{"formula": "LaCrGe3", "sg": "P6_3/mmc", "case": "-3% axial strain in the [11-20] direction", "expt.": "unstrained LaCrGe3 (P63/mmc): volume = 19.20 Å³/atom (295 K, diffraction)", "xc": "PET-OMat-S (machine-learned potential)", "volume [Å³/atom]": 19.0}
{"formula": "Al2AsSb", "sg": "P-4m2", "case": "on the lattice of Ga2AsSb", "xc": "MACE-MPA-0 (machine-learned potential)", "shear modulus (Hill average) [GPa]": 28.18, "Young's modulus (Hill average) [GPa]": 72.32, "elastic constant C11 [GPa]": 96.64, "elastic constant C12 [GPa]": 23.70, "elastic constant C13 [GPa]": 43.59, "elastic constant C33 [GPa]": 85.40}
{"formula": "VMnB4", "sg": "Pmmm", "case": "-2.4% (100) biaxial strain", "xc": "DFT-PBE", "volume [Å³/atom]": 7.5}
{"formula": "NbN", "sg": "P63/mmc", "case": "on the lattice of HfN", "xc": "SCAN", "remark": "doubtful", "mean Fermi velocity [10⁵ m/s]": 5.004}
{"formula": "MgSnO2", "sg": "P4mm", "xc": "rev-vdW-DF2", "volume [Å³/atom]": 18.0}
{"formula": "HfWN2", "sg": "P-6m2", "case": "P-6m2 ordering, 62% unlike pairs", "xc": "DFT-PBE", "density of states within about 0.4 eV of the Fermi level [states/eV per atom]": 0.124, "energy relative to the P-6m2 order with 25% unlike pairs [meV/atom]": -66.23}
{"formula": "beta-H2NiO2", "case": "+1.5% (0001) biaxial strain", "expt.": "unstrained H2NiO2 (β, P-3m1): a = 3.116 Å (powder, X-ray diffraction), density = 3.97 g/cm³", "xc": "rev-vdW-DF2", "lattice constant a [Å]": 3.190, "lattice constant c [Å]": 4.391, "density [g/cm³]": 3.978, "mean distance to the nearest neighbour [Å]": 1.201, "shortest distance from Ni to its first shell of neighbours [Å]": 2.086, "longest distance from Ni to its first shell of neighbours [Å]": 2.086}
{"formula": "ZrN", "sg": "P6_3/mmc", "case": "relaxed from P63/mmc", "expt.": "ZrN (NaCl type, Fm-3m): band gap = 0 eV (a metal, no gap)", "xc": "optB86b-vdW", "theoretical band gap [eV]": 0.00}
{"formula": "GeHfO4", "sg": "F-43m", "expt.": "GeHfO4 (I41/a): volume = 10.34 Å³/atom (diffraction)", "xc": "PBE+U", "volume [Å³/atom]": 25.8}
{"formula": "La2GaInO6", "sg": "P4/mmm", "xc": "DFT (LDA)", "lowest optical phonon at the zone centre (negative if imaginary) [cm⁻¹]": -180.4}
{"formula": "Li8SeS3", "sg": "Pm-3m", "xc": "AM05", "hole mass (harmonic mean over directions) [m_e]": 0.698}
{"formula": "pyrochlore Sb2Mn2O7", "xc": "HSE03", "remark": "not the ground state", "theoretical band gap [eV]": 0.97}
{"formula": "HfTiV2O8", "sg": "Cmm2", "xc": "revPBE", "remark": "doubtful: it includes the strain energy of another functional's geometry", "formation energy [eV/atom]": -2.54}
{"formula": "zinc-blende GaN", "sg": "F-43m", "case": "at 1.5 GPa", "expt.": "GaN (F-43m) at ambient pressure: highest zone-centre phonon = 552 cm⁻¹", "xc": "PET-OMat-S (machine-learned potential)", "remark": "without LO-TO splitting", "highest zone-center phonon frequency [cm-1]": 520}
{"formula": "InAl2N2As", "sg": "Imm2", "xc": "DFT-PBEsol", "density of states within about 0.2 eV of the Fermi level [states/eV per atom]": 0.203}
{"formula": "NbMo", "sg": "Cmmm", "case": "applied [010]–[100] shear of +0.75%", "xc": "TPSS", "theoretical band gap [eV]": 0.00}
{"formula": "InGa3P4", "sg": "Pm", "xc": "PBE0@PBE", "theoretical smallest direct gap [eV]": 2.353}
{"formula": "Ti4S3Se3Te2", "sg": "Pm", "xc": "DFT (LDA)", "remark": "doubtful: it includes the strain energy of another functional's geometry", "formation energy [eV/atom]": -1.09}
{"formula": "half-Heusler PdMnSb", "sg": "F-43m", "expt.": "volume = 20.16 Å³/atom (diffraction)", "xc": "DFT-r2SCAN", "volume [Å³/atom]": 19.9}
{"formula": "CsCrW2O8", "sg": "Pccm", "xc": "PBE+U", "formation energy [eV/atom]": -2.08}
{"formula": "Mg2CdZnS4", "sg": "C2/m", "xc": "DFT-PBEsol", "remark": "doubtful", "static dielectric constant": 29.0}
{"formula": "In3AlSb4", "sg": "Pm", "case": "-2% uniaxial strain along [100]", "xc": "DFT-PBE", "lattice constant a [Å]": 7.820, "lattice constant b [Å]": 4.643, "lattice constant c [Å]": 15.22, "density [g/cm³]": 5.160, "mean distance to the nearest neighbour [Å]": 2.784, "shortest distance from Al to its first shell of neighbours [Å]": 2.694}
{"formula": "strontiofluorite (SrF2)", "case": "+2.4% (110) biaxial strain, out-of-plane dimension fixed", "xc": "AM05", "energy relative to the unstrained cell [meV/atom]": 8.425, "mean in-plane stress, positive in tension [GPa]": 3.307}
{"formula": "Ta5N6", "sg": "P6_3/mcm", "case": "+1% (0001) biaxial strain", "xc": "DFT-PBEsol", "energy relative to the unstrained cell [meV/atom]": 4.125, "mean in-plane stress, positive in tension [GPa]": 6.064}